DFT results

We ran r2SCAN on In2AlGaS6 (P1) (remark: doubtful) and found that its reciprocal of the direction-averaged inverse hole effective mass is 1.085 m₀.
When Ba3BeN2O (P4/mmm) is calculated with SevenNet-0 (machine-learned potential) (remark: without LO-TO splitting), the highest Γ-point phonon frequency is 1272 1/cm.
We ran GFN1-xTB (tight binding) on B3NP2 (Imm2) (uniaxial strain ε = -1.5% along [010]) and found that its volume per atom is 9.6 Å³/atom.
We ran r2SCAN on black orthorhombic CsPbI3 (ε = -2.4% along [100], all other strain components zero) and found that its E_strained − E_unstrained is 1.461 meV/atom and its uniaxial tensile stress (negative in compression) is -0.441 GPa.
Experimentally, unstrained InN (P63mc) has a volume of 15.39 Å³/atom (diffraction). When B1 InN ((110) plane strained biaxially by -0.8%) is calculated with PET-OMAD-S (machine-learned potential), the volume per atom is 12.4 Å³/atom.
We ran rMS-RPBEl on TiCu2 (P6/mmm) and found that its E_f is -0.12 eV per atom.
When Ba2NiAgN (P4/mmm) is calculated with HSE06, the volume per atom is 24.0 Å³/atom.
We ran HSE06 on MAX-phase Zr2InN (uniaxial strain ε = +0.75% along [0001]) and found that its volume per atom is 17.4 Å³/atom.
When SrSc2S4 (I422) is calculated with PBEsol, the effective mass of electrons is 0.82 m₀.
In the lab, unstrained SrHfO3 (cubic perovskite, Pm-3m) shows a band gap of 6.1 eV. When tetragonal perovskite SrHfO3 (ε_biax = +1.5% in the (110) plane, all other strains zero) is calculated with LC-ωPBE, the calculated energy gap is 11.09 eV.
When Ca2CuO3 (Immm) (ε_biax = +2% in the (100) plane, all other strains zero) is calculated with r2SCAN, the average distance from each atom to its closest neighbor is 2.088 Å, the shortest bond length from Ca to its first coordination sphere is 2.378 Å and the longest center-to-vertex distance in the Ca coordination polyhedron is 2.525 Å.
We ran PBEsol on Cu2ZnZrSe4 (I-42m) (+4.5% shear strain between [001] and [100]) (remark: without LO-TO splitting) and found that its highest Γ-point phonon frequency is 262 1/cm.
When ordered Hf5Zn0.5Cd0.5 (I4/mmm) is calculated with r2SCAN, the E_f is -0.01 eV per atom.
We ran rev-vdW-DF2 on ordered Ge0.75Sn0.25C (P-6m2) and found that its volume per atom is 16.9 Å³/atom.
We ran HSE06 on MgY2GeO6 (R-3) and found that its E_f is -2.99 eV per atom.
When AuGaSe2 (R-3m) (at the lattice parameters of AuAlSe2) is calculated with PBEsol, the electronic DOS in a window of about ±0.2 eV centered on the Fermi energy is 0.064 states/eV per atom.